| formula | case | functional | calculated band gap [eV] | experimental value |
|---|---|---|---|---|
| wurtzite indium phosphide (10-10) | 14.6 Å thick film | HSE06@PBE | 1.43 | InP (P63mc): band gap = 1.42 eV (nanostructure, 300 K, photoluminescence) |